Q: What does PW91 give for orthorhombic MnCrC₂ [Amm2, #38] (remark: doubtful: it includes the strain energy of another functional's geometry)?
A: The formation energy is 0.38 eV per atom.

Task: estimate the DFT (PBE) result for orthorhombic WMo₃Te₈ [Pmm2, #25] (remark: doubtful: it includes the strain energy of another functional's geometry).
Answer: formation energy -0.23 eV per atom

Task: estimate the AM05 result for orthorhombic Sr₆SiGeO₂ [Pmma, #51] (Pmma order with 67% unlike pairs) (remark: doubtful: it includes the strain energy of another functional's geometry).
Answer: formation energy -1.35 eV per atom

Q: What does DFT (PBEsol) give for HCoS2 [Cmcm]?
A: The formation energy is -0.33 eV per atom.

Q: What does DFT-LDA give for cubic HfO₂ [Fm3̄m, #225] (remark: doubtful: it includes the strain energy of another functional's geometry)?
A: The formation energy is -3.85 eV per atom.
Measurements on HfO2 (monoclinic, P21/c) find a formation enthalpy of -1140 kJ/mol (298 K).

Q: What does PET-OMat-S (machine-learned potential) give for orthorhombic MgCd₂SSe₂ [Imm2, #44]?
A: The formation energy is -0.86 eV per atom.

Q: What does PET-OMat-S (machine-learned potential) give for cubic YScIr₄ [F4̄3m, #216]?
A: The formation energy is -0.78 eV per atom.

Task: estimate the DFT (PBE) result for tetragonal MnFe₂Pd₉ [P4/mmm, #123].
Answer: formation energy -0.15 eV per atom

Q: What does DFT (PBEsol) give for orthorhombic La₂Ru₆InSi₃ [Pmm2, #25]?
A: The formation energy is -0.43 eV per atom.

Task: estimate the MACE-MPA-0 (machine-learned potential) result for zircon-type YAsO4 [I41/amd].
Answer: formation energy -2.54 eV per atom

Q: What does PW91 give for monoclinic Y₂TaNbO₈ [C2, #5]?
A: The formation energy is -3.43 eV per atom.

Q: What does DFT (PBE) give for orthorhombic TaTi₃Si₄ [Pmmm, #47]?
A: The formation energy is -0.45 eV per atom.

Q: What does DFT (PBEsol) give for Sr3SeTe2 [P-6m2]?
A: The formation energy is -1.77 eV per atom.

Q: What does TPSS give for Ge3Si3P8 [Pm] (remark: doubtful: it includes the strain energy of another functional's geometry)?
A: The formation energy is 0.11 eV per atom.

Q: What does DFT (PBE) give for tetragonal HfZrO₄ [I4̄m2, #119]?
A: The formation energy is -3.43 eV per atom.

Q: What does DFT (PBEsol) give for rhombohedral HfTaC₂ [R3̄m, #166]?
A: The formation energy is -0.90 eV per atom.

Task: estimate the PBE+U result for rhombohedral VRhO₃ [R3c, #161].
Answer: formation energy -1.84 eV per atom

Q: What does DFT (PBEsol) give for Heusler Co₂FeGe?
A: The formation energy is -0.19 eV per atom.
In experiments on it, the formation enthalpy is -46 kJ/mol (give or take 0.022, at 298 K, by direct synthesis calorimetry).

Task: estimate the DFT (PBE) result for Au2Cu2SnSb [I4mm] (remark: doubtful: it includes the strain energy of another functional's geometry).
Answer: formation energy -0.04 eV per atom

Task: estimate the r2SCAN meta-GGA result for trigonal InGaP₂ [P3m1, #156] (remark: doubtful: it includes the strain energy of another functional's geometry).
Answer: formation energy -0.40 eV per atom

Q: What does DFT-LDA give for hexagonal PbCdSe₂ [P6̄m2, #187] (remark: doubtful: it includes the strain energy of another functional's geometry)?
A: The formation energy is -0.24 eV per atom.

Task: estimate the optB86b-vdW result for a sheet of MoWTe4.
Answer: formation energy -0.06 eV per atom

Q: What does MACE-MPA-0 (machine-learned potential) give for tetragonal VWN₂ [P4/mmm, #123]?
A: The formation energy is -0.50 eV per atom.

Q: What does DFT (PBEsol) give for MgZnHgTe3 [C2221]?
A: The formation energy is -0.44 eV per atom.